Computed values

Within PBE, ordered Mg0.5Zn0.5O (space group #166) is found to have a volume of 9.9 Å³ per atom.
BiTaC2 (space group P63mc) was studied in PET-OMAD-S+D3(BJ) (machine-learned potential) (remark: doubtful: it relaxed to a cell whose proportions differ from the given one's by over 8%), where its energy of formation equals 0.83 eV per atom.
Within LDA, a sheet of GeSSe (on the lattice of PtSSe) is found to have a calculated smallest direct gap of 0.654 eV.
Within rev-vdW-DF2, hexagonal molybdenum(IV) telluride (+4.5% biaxial strain parallel to (0001), zero out-of-plane strain) is found to have a mean distance to the nearest neighbour of 2.767 Å, a shortest distance from Mo to its first shell of neighbours of 2.767 Å and a longest distance from Mo to its first shell of neighbours of 2.767 Å.
Within PBEsol, Al8Cu2NiTi (space group #89) (+2.4% isotropic strain within the (110) plane) is found to have a density of states within about 0.4 eV of the Fermi level of 0.455 states/eV per atom, an energy relative to the unstrained cell of 6.723 meV/atom and a mean in-plane stress, positive in tension of 3.145 GPa.
HgSO4 (space group F-43m) was studied in PBE (remark: doubtful), where its hole mass (harmonic mean over directions) equals 7.180 m_e.
Within PBE, Ta2ScLuO8 (space group #3) (-0.75% isotropic strain within the (001) plane) is found to have an energy relative to the unstrained cell of 1.164 meV/atom and a mean in-plane stress, positive in tension of -2.130 GPa.
Within PBE, Cu3Ti4YO12 (space group #204) (-0.8% [111] uniaxial strain) is found to have a calculated band gap of 0.00 eV.
SnCs2BrI5 (space group #107) was studied in LDA, where its volume equals 38.8 Å³ per atom.
ordered Ta2.5Nb2.5Si3 (space group #82) (+1.6% isotropic strain within the (001) plane) was studied in PBE, where its calculated band gap equals 0.00 eV.
Within PBE, strontium diiodide (SrI2) (space group #62) is found to have a volume of 45.0 Å³ per atom. As measured, it has a volume of 42.38 Å³/atom (diffraction).
Within HSE06@PBE, a sheet of gallium monotelluride (GaTe) is found to have an ionization potential of 5.67 eV.
tetragonal strontium magnesium tungstate (-1.2% isotropic strain within the (001) plane) was studied in SevenNet-0 (machine-learned potential), where its energy relative to the unstrained cell equals 2.307 meV/atom and its mean in-plane stress, positive in tension equals -2.420 GPa.
Within CHGNet 0.3.0 (machine-learned potential), AgTi2 (space group #139) (under an applied pressure of 1.5 GPa) (remark: doubtful: it relaxed to a cell whose proportions differ from the given one's by over 8%) is found to have a volume of 17.2 Å³ per atom.
RuIn3 (space group P42/mnm) (+3% uniaxial strain along [110]) was studied in HSE06@PBE, where its calculated smallest direct gap equals 0.921 eV.
c-boron nitride was studied in GFN1-xTB (tight binding), where its mean electron mass equals 0.92 electron masses.
Within vdW-DF-cx, Sn3MgO4 (space group P4mm) is found to have a hole mass (harmonic mean over directions) of 1.153 m_e.
Within PBE, ordered Mg0.5Cd0.5S (space group #166) (+0.75% isotropic strain within the (0001) plane) is found to have a strain normal to the (0001) plane of -0.539 %.
A sheet of Sn3Se4S2 (uniaxially strained in-plane by -2%, normal to a shortest lattice vector) was studied in PET-OMat-S (machine-learned potential), where its energy relative to the unstrained cell equals 2.919 meV/atom and its uniaxial stress, positive in tension equals -1.163 N/m.
Mo2WTiSi8 (space group #119) was studied in AM05 (remark: doubtful: the average over energy may be far from the value at the Fermi level itself, and can even change the other way), where its density of states within about 0.4 eV of the Fermi level equals 0.305 states/eV per atom.
Sr2BN2I (space group #166) was studied in PET-OMAD-S (machine-learned potential), where its shear modulus (Hill average) equals 11.81 GPa, its Young's modulus (Hill average) equals 32.49 GPa, its elastic constant C11 equals 76.92 GPa, its elastic constant C12 equals 33.24 GPa, its elastic constant C13 equals 25.43 GPa and its elastic constant C33 equals 69.59 GPa.
Within PBE, ScLuN2 (space group #123) (remark: doubtful: the gap is so narrow that the bands may be crossed or inverted) is found to have a calculated band gap of 0.08 eV.
Within r2SCAN+D3(BJ), a sheet of ScAsSe2Te (on the lattice of ScSbSe2Te) is found to have a lowest optical phonon at the zone centre (negative if imaginary) of -42.47 cm⁻¹.
SnTiSe4 (space group #74) was studied in r2SCAN, where its density of states within about 0.4 eV of the Fermi level equals 0.253 states/eV per atom.
K4SbTaO6 (space group #143) was studied in LDA (remark: doubtful), where its hole mass (harmonic mean over directions) equals 6.143 m_e.
In2SeS (space group P3m1) (at 1.5 GPa) was studied in r2SCAN+rVV10, where its calculated smallest direct gap equals 0.924 eV.
Within HSE06, Ti2SrPbO6 (space group #123) is found to have a calculated smallest direct gap of 2.788 eV.
SnPbCs2Cl6 (space group #123) was studied in PBEsol, where its energy of formation equals -1.51 eV per atom.
Within r2SCAN, SnCuAg2 (space group #11) is found to have a volume of 17.3 Å³ per atom.
Within r2SCAN, B4P2AsSb (space group #25) (+1% [001] uniaxial strain) is found to have a calculated smallest direct gap of 0.977 eV.
LiSbO2 (space group #156) (under an applied pressure of 1 GPa) was studied in r2SCAN+rVV10 (remark: doubtful: it relaxed to a cell whose proportions differ from the given one's by over 8%), where its calculated band gap equals 2.02 eV.
Within r2SCAN+D3(BJ), Mo3TaS5Se3 (space group #156) (+1% isotropic strain within the (0001) plane) is found to have a volume of 19.5 Å³ per atom.